Calculated properties

formula, space group, case, functional, computed energy band gap [eV], experiment
Ag2KO4Rb, Amm2, P = 2.5 GPa, WC, 0.94, -
Zn2MnI6, P-31m, -, r2SCAN+rVV10, 1.86, -
α-tin, Fd-3m, sheared by +6.75% between the [110] and [001] axes, HSE12s, 0.00, "unstrained Sn (α, Fd-3m): band gap = 0.0 eV (0 K)"
AlCuMo2, I4/mmm, -, HSE06, 0.00, -
In2SSe2, Cm, -, optB88-vdW, 0.18, -
MgTe, R3m, -, HSE06, 3.30, MgTe (phase not stated): band gap = 3.49 eV
Cd2HgMgSSe3, Pm, -, HSE06, 1.50, -
shcherbinaite (vanadia), -, biaxially strained by +1% in the (001) plane, PBE0, 4.03, "unstrained V2O5 (orthorhombic layered (Pmmn)): optical gap = 2.3 eV (single crystal, 300 K, transmission EELS)"
hexagonal molybdenum ditelluride, -, +1% [11-20] uniaxial strain, M08-HX, 2.96, "unstrained MoTe2 (2H, P63/mmc): band gap = 1.0 eV (bulk, indirect)"
Cd4MgS5, I-4m2, -, MGGAC, 2.45, -
BaPtSi2Sn, I4mm, -, HSE06, 0.00, -
PdPtSn4, P4/mmm, -, HSE06, 0.00, -